Simulation summary

When beta-brass (CuZn) in Pm-3m, no. 221 is calculated with PET-OMat-S (machine-learned potential), the formation energy from the elements is -0.09 eV per atom. As measured, it has a formation enthalpy of -23.9 kJ/mol.